Simulation summary

We ran EV93 on Cd5S3SeTe in Imm2 (remark: doubtful) and found that its mean electronic dielectric constant ε_∞ is 5.962 and its n_avg (long-wavelength limit, mean over directions) is 2.442. When Rb2Li2SeTe in P4mm is calculated with PET-OMAD-S (machine-learned potential), the ΔH_f is -1.1 eV per atom. We ran PBEsol+D3(BJ) on BeZnTe2 in Pmc21 (remark: doubtful: it includes the strain energy of another functional's geometry) and found that its ΔH_f is -0.3 eV per atom. When Ge3C in P3m1 is calculated with HSE06, the DOS within ~0.2 eV of E_F is 0.106 states/eV per atom. We ran HSE06 on IrRh in Pmmn and found that its DOS within ~0.2 eV of E_F is 0.819 states/eV per atom. We ran r2SCAN on Zr3Ti5N4 in Imm2 and found that its mean Ti–neighbor distance (3 nearest neighbors) is 2.105 Å. In the lab, MnAlGe (P4/nmm) shows a volume of 15.15 Å³/atom (diffraction). We ran HSE06 on MnAlGe in Pnma and found that its mean atomic volume is 13 Å^3/atom. When Cd2SiO4 in C2/m is calculated with r2SCAN (remark: without LO-TO splitting), the highest-frequency Γ mode without LO–TO splitting is 790 cm-1. When AuGaTe2 in I-42d is calculated with r2SCAN, the lowest zone-center optical phonon frequency (negative if imaginary) is 19.64 cm-1. We ran r2SCAN+D3(BJ) on Bi2S2ICl in Pm and found that its calculated density is 5.724 g/cm³, its mean distance to the closest neighbouring atom is 2.836 Å, its mean Cl–neighbor distance (3 nearest neighbors) is 2.923 Å and its mean I–neighbor distance (3 nearest neighbors) is 3.222 Å. We ran r2SCAN+rVV10 on Hf3ZrSe8 in P-3m1 (pressurized to 2 GPa) and found that its cell parameter a is 3.726 Å, its cell length c is 23.97 Å, its calculated density is 7.252 g/cm³, its mean distance to the closest neighbouring atom is 2.661 Å, its shortest Hf nearest-neighbour distance is 2.657 Å and its largest Hf–ligand distance in the first coordination shell is 2.657 Å. When CaPtSn2Si in I4mm is calculated with PBEsol, the lowest zone-center optical phonon frequency (negative if imaginary) is 76.73 cm-1. When NiB4 in R-3m is calculated with MACE-MPA-0 (machine-learned potential), the mean atomic volume is 7 Å^3/atom. When Hf2Ta3N4 in P-3m1 (constrained to the Hf2Zr3N4 lattice) is calculated with LDA, the DOS within ~0.2 eV of E_F is 0.377 states/eV per atom. We ran r2SCAN on WCu4 in C2/m and found that its mean atomic volume is 13 Å^3/atom. We ran TPSS on β-SrCN2 (pressurized to 8 GPa) and found that its effective mass of electrons is 0.57 mₑ. When SrVO2 in C2/m is calculated with r2SCAN, the ΔH_f is -2.5 eV per atom. When In3Ga2P3Sb2 in R3m is calculated with r2SCAN (remark: without LO-TO splitting), the highest-frequency Γ mode without LO–TO splitting is 353 cm-1. When AlSiSe in R-3m (constrained to the AlSiS lattice) is calculated with TASK, the theoretical minimum direct band gap is 3.192 eV. Measurements on unstrained CdTe (F-43m) find a band gap of 1.44 eV. We ran HSE06 on CdTe ([001]–[110] shear strain: +1.12%) and found that its theoretical energy gap is 1.5 eV. When Sc3AlC in P63/mmc is calculated with MS-PBEl, the mean atomic volume is 19 Å^3/atom. When CdGeN2 in I-42d is calculated with CAM-B3LYP, the mean atomic volume is 13 Å^3/atom. When BaInSiH in P3m1 is calculated with HSE06, the theoretical minimum direct band gap is 1.465 eV. When NbVB4 in Pmmm (superlattice with a 1 + 1 repeat) is calculated with r2SCAN, the theoretical energy gap is 0.0 eV. We ran r2SCAN on Ta4W3Al in Pmmm and found that its electron-phonon interaction constant lambda is 0.349 and its mean free path of electrons at 300 K is 8.304 nm. We ran PBEsol on MnZrO3 in R-3 and found that its total magnetic moment per atom is 0.0 Bohr magnetons per atom. When LaPt4Ag in F-43m is calculated with PET-MAD-S 1.6 (machine-learned potential), the incompressibility is 146 GPa. When Pb4SSeTe2 in R-3m is calculated with PET-MAD-S 1.6 (machine-learned potential), the modulus of rigidity (Hill average) is 22.91 GPa, the isotropic Young's modulus in the Voigt–Reuss–Hill (VRH) scheme is 58.70 GPa, the C11 is 74.04 GPa, the C12 is 25.19 GPa, the C13 is 35.28 GPa and the C33 is 63.35 GPa. When BaHOBr in P6_3mc is calculated with HSEsol+SOC, the theoretical energy gap is 5.6 eV. When Ba2SrLa3Ca6 in I4mm (under biaxial strain of +3% in the (110) plane) is calculated with optB88-vdW (remark: doubtful: it relaxed to a cell whose proportions differ from the given one's by over 8%), the DOS within ~0.4 eV of E_F is 1.442 states/eV per atom, the strain energy is 6.427 meV/atom and the half-trace of the in-plane stress tensor (compression negative) is 0.819 GPa. When Ba2AgAuP2 in P-6m2 is calculated with r2SCAN (remark: doubtful: the average over energy may be far from the value at the Fermi level itself, and can even change the other way), the DOS within ~0.2 eV of E_F is 0.032 states/eV per atom. We ran PBEsol on SrSnF6 in P312 and found that its mean atomic volume is 17 Å^3/atom.